Computed values

PET-MAD-S 1.6 (machine-learned potential) run on Cs2S3 (Cmc21) finished: atomic volume = 34.8 Å³ per atom [measured: volume 34.21 Å³/atom (diffraction)]
DFT (PBE) run on KNiPS4 (P42/mnm), ε_biax = +2% in the (001) plane finished: conduction-band effective mass = 1.26 m0
MS2 run on RuCoNi2Si8 (P2/m) finished: atomic volume = 13.3 Å³ per atom
revTPSS run on Pd2GeSi (Pmc21) finished: calculated E_gap = 0.00 eV
PET-OMAD-S (machine-learned potential) run on HfNb2N3 (P4/mmm) (remark: without LO-TO splitting) finished: top zone-centre optical mode = 628 cm-1
DFT-LDA run on YScO3 (P63/mmc), ε_biax = +3% in the (0001) plane finished: calculated minimum direct energy gap = 3.079 eV
DFT (PBEsol) run on Pt2Al3 (P-3m1), ε_biax = -2.4% in the (0001) plane finished: frequency of the lowest Γ-point optical mode (negative values denote imaginary frequencies) = 117.8 cm-1
mBJ run on Li4TaBiV2O12 (R3), (0001)-plane biaxial strain: +2.4%, cell clamped out of plane finished: calculated minimum direct energy gap = 2.362 eV
PBE+U run on RbFeTi3O8 (Cm) finished: lattice constant a = 14.45 angstrom, lattice constant b = 3.022 angstrom, c-axis lattice parameter = 10.24 angstrom, β (conventional cell) = 134.5 deg
PET-OMat-S (machine-learned potential) run on Rb2LiVS4 (Fddd) finished: formation enthalpy = -1.20 eV/atom
DFT-LDA run on MgO (Fm-3m) finished: calculated E_gap = 4.60 eV [measured: band gap 7.5 eV (cubic)]
DFT (PBEsol) run on hexagonal InFeO3 (P63/mmc) finished: magnetic moment per atom = 0.90 Bohr magnetons per atom
r2SCAN meta-GGA run on WV2 (Fd-3m), on the lattice of TaV2 finished: bulk modulus = 194 GPa
DFT (PBEsol) run on TiC (P63mc) finished: density of states at the Fermi energy = 0.135 states/eV per atom
DFT (PBEsol) run on SrZrPd2Bi2 (R3m), under uniaxial strain of -0.5% in the [1-100] direction finished: calculated E_gap = 0.00 eV
DFT-LDA run on As2Se3, two-dimensional crystal, ε = +2.4% along the shortest lattice translation, zero transverse strain finished: ionisation energy = 5.42 eV
DFT (PBE) run on epsilon-Au3In, under uniaxial strain of +2.4% in the [100] direction finished: mean density of states in a window of roughly ±0.2 eV centred on E_F = 0.311 states/eV per atom
DFT (PBEsol) run on Ag4PdCuSn2 (Pm), ε_biax = -0.75% in the (001) plane finished: d_max from Sn to its first coordination shell = 3.005 angstrom, strain perpendicular to the (001) plane = 0.989 %
PBE+D3(BJ) run on BiSbSe2I2 (Pmn21) finished: atomic volume = 31.3 Å³ per atom
GFN1-xTB (tight binding) run on HfTi4N5 (R-3m), ε_biax = -2% in the (0001) plane finished: strain energy E_s = 9.315 meV/atom, average in-plane stress (tensile positive) = -9.225 GPa
WC run on As (Im-3m), at 0.5 GPa finished: density of states at the Fermi energy = 0.512 states/eV per atom, average electron speed at the Fermi level = 14.75 10⁵ m/s
DFT (PBE) run on SiO2 (Fd-3m), under uniaxial strain of +2.4% in the [111] direction finished: atomic volume = 17.5 Å³ per atom [measured: unstrained SiO2 (Fd-3m): volume 15.04 Å³/atom (diffraction)]
DFT (PBE) run on Fe3SnSi (R3m), ε_biax = +2% in the (0001) plane finished: mean density of states in a window of roughly ±0.2 eV centred on E_F = 0.631 states/eV per atom, spin polarization near the Fermi level = -2.76 %, largest atomic spin magnetic moment = 2.051 μ_B, strain energy E_s = 9.769 meV/atom, average in-plane stress (tensile positive) = 5.430 GPa
PBE+U run on InNiZrF7 (Cmcm) finished: lattice constant a = 6.570 angstrom, lattice constant b = 11.33 angstrom, c-axis lattice parameter = 8.092 angstrom
DFT (PBEsol) run on TiNiCuAl (P4mm), (001)-plane biaxial strain: +2.4%, cell clamped out of plane finished: magnetic moment per atom = 0.06 Bohr magnetons per atom
Tersoff (force field) run on Ge3Si (R3m) (remark: without LO-TO splitting) finished: top zone-centre optical mode = 427 cm-1
DFT (PBEsol) run on ZrS2, sheet, +1.5% biaxial strain in its plane finished: average nearest-neighbour interatomic distance = 2.585 angstrom, out-of-plane distance between the outermost atoms = 3.109 angstrom, distance from zirconium to the closest atom in its first coordination shell = 2.585 angstrom, d_max from Zr to its first coordination shell = 2.585 angstrom
r2SCAN+rVV10 run on NbPtSe4 (P2/m) finished: mean density of states in a window of roughly ±0.2 eV centred on E_F = 0.548 states/eV per atom
PBE+U run on ilmenite-type MnNiO3 (R-3), -0.8% biaxial strain in the (11-20) plane finished: largest atomic spin magnetic moment = 2.913 μ_B [measured: unstrained MnNiO3 (R-3): ordered moment 2.2 μB (for Mn, neutron diffraction)]
DFT (PBE) run on Tl-1201 (Ba2CuTlO5), ε_biax = +1% in the (001) plane finished: strain energy E_s = 1.407 meV/atom, average in-plane stress (tensile positive) = 1.367 GPa
HSE06 hybrid DFT run on MoSSe, two-dimensional crystal, -1% in-plane biaxial strain finished: calculated E_gap = 2.17 eV
r2SCAN+rVV10 run on Y2Zr2O7 pyrochlore, ε_biax = -2.4% in the (001) plane finished: strain energy E_s = 17.11 meV/atom, average in-plane stress (tensile positive) = -9.122 GPa